Calculated properties

formula, symmetry, system, method, remark, result, lab value
Li2MnCl4, "I-42m, No. 121", -, hybrid DFT (HSE06), -, maximum spin magnetic moment on a single atom 4.292 μ_B, -
NaPuCO5, "P6_3/mmc, No. 194", +3.6% biaxial strain in the (11-20) plane, PBE0, -, maximum spin magnetic moment on a single atom 2.435 μ_B, -
Rb2UF6, "P-62m, No. 189", -, PBEsol+SOC, -, maximum spin magnetic moment on a single atom 1.559 μ_B; maximum absolute site-resolved orbital moment m_orb 2.911 μ_B, -
CsTiSe2, "C2/c, No. 15", -1% biaxial strain in the (100) plane, DFT-PBEsol, -, maximum spin magnetic moment on a single atom 0.814 μ_B; energy relative to the unstrained structure 0.910 meV/atom; half-trace of the in-plane stress tensor (compression negative) -0.372 GPa, -
MnC2N2S2, "C2/m, No. 12", spins 120° spiral, HSE06+D3(BJ), -, maximum spin magnetic moment on a single atom 4.479 μ_B; E − E(FM start) -32.50 meV per Mn atom, "MnC2N2S2 (C2/m): ordered moment = 4.02 μB (for Mn, 1.5 K, neutron powder diffraction)"
NbMoRuIr, "F-43m, No. 216", -, WC, doubtful: the smearing may have much effect on the result, maximum spin magnetic moment on a single atom 0.000 μ_B, -
CuCrS2, P63/mmc, -, hybrid DFT (HSE06), -, maximum spin magnetic moment on a single atom 3.001 μ_B, "CuCrS2 (R3m): ordered moment = 2.37 μB (for Cr, by neutron diffraction)"
SrFe2O6, P63/mcm, on the lattice of SrRu2O6, r²SCANh, -, maximum spin magnetic moment on a single atom 3.020 μ_B, -